CsClF(110) in #139, film 6.0 angstroms in thickness / HSE06 / calculated Eg (direct): 4.979 eV
Zn2CdS3(11-20) in #160, film 5.8 angstroms in thickness / HSE06 / calculated Eg (direct): 3.353 eV
Ge6SnTe8 in R-3, sheet, 2 layers / r2SCAN+rVV10 / calculated Eg (direct): 0.444 eV
FeRuP4(110) in #10, film 7.3 angstroms in thickness / HISS / calculated Eg (direct): 0.338 eV
ZrSe2(100) in #29, film 13.3 angstroms in thickness / r2SCAN / calculated Eg (direct): 1.302 eV [measured: bulk ZrSe2 (P-3m1): smallest direct gap 1.61 eV]
Pb4Se3Te in Imm2, (100) surface, 9.3 Å film / LDA / calculated Eg (direct): 0.476 eV
BaPdO3 in C2/m, (110) surface, 9.7 Å film / HSE06 / calculated Eg (direct): 3.467 eV
TiBaO3(001) in #15, film 11.9 angstroms in thickness / PBEsol / calculated Eg (direct): 3.958 eV [measured: bulk TiBaO3 (P4mm): smallest direct gap 3.05 eV (298 K, optical absorption)]
CdSbP(100) in #5, film 6.6 angstroms in thickness / HISS / calculated Eg (direct): 0.528 eV
ordered Ga1.5Al0.5Se0.5Te2.5(010) in #8, film 8.3 angstroms in thickness / r2SCAN+rVV10 / calculated Eg (direct): 1.598 eV
MgGeF4 in #1 / rVV10 / calculated Eg (direct): 4.574 eV
NiBaGe(001) in #64, film 3.9 angstroms in thickness / HSE06 / calculated Eg (direct): 1.050 eV
HfZrSe3Te in C2/m, sheet, 1 layer / HISS / calculated Eg (direct): 0.918 eV
PtSn4S10 in #12, atomically thin sheet, 2 monolayers / LDA / calculated Eg (direct): 1.396 eV
CdBaO2 in #62 / HSE03 / calculated Eg (direct): 2.170 eV
Pd2GeO6 in #12, atomically thin sheet, 1-layer slab / r2SCAN+D3(BJ)-ATM / calculated Eg (direct): 2.124 eV
InAl4PSb4 in I-4, (100) surface, 9.6 Å film / HSEsol / calculated Eg (direct): 0.990 eV
AlIn2P3 in #36 / PBEsol / calculated Eg (direct): 1.242 eV
PdSr2O3(001) in #71, film 12.7 angstroms in thickness / HSE06@PBE / calculated Eg (direct): 2.206 eV
BiSF in #62, atomically thin sheet, 3 monolayers / LDA (VWN) / calculated Eg (direct): 1.753 eV
ScLiI4 in #12 / r2SCAN+D3(BJ) / calculated Eg (direct): 1.863 eV
Rb2CdSbH in P21/m, (010) surface, 9.4 Å film / HSE06 / calculated Eg (direct): 1.610 eV
AlBN2 in Pc, (010) surface, 16.9 Å film / HSE06 / calculated Eg (direct): 4.571 eV
InAlBi2 in I-42d, (110) surface, 9.3 Å film / sX-LDA / calculated Eg (direct): 0.614 eV
stannite HgCu2SiTe4(100), film 12.2 angstroms in thickness / HSE06 / calculated Eg (direct): 0.674 eV
Bi2MgSr2(110) in #36, film 14.1 angstroms in thickness / HISS / calculated Eg (direct): 0.995 eV
HgCd2S2Te(100) in #119, film 4.3 angstroms in thickness / sX-LDA / calculated Eg (direct): 1.715 eV
ordered Cd0.6Zn0.4S0.6Se0.4 in #44 / HISS / calculated Eg (direct): 2.352 eV
AgPdF4(001) in #14, film 11.2 angstroms in thickness / r2SCAN / calculated Eg (direct): 0.339 eV
Cu2TlKCl4 in #23 / HSE06 / calculated Eg (direct): 4.123 eV
MgBa2P2(100) in #36, film 4.4 angstroms in thickness / HISS / calculated Eg (direct): 1.688 eV
B2PAs in #122 / HSE06 / calculated Eg (direct): 2.059 eV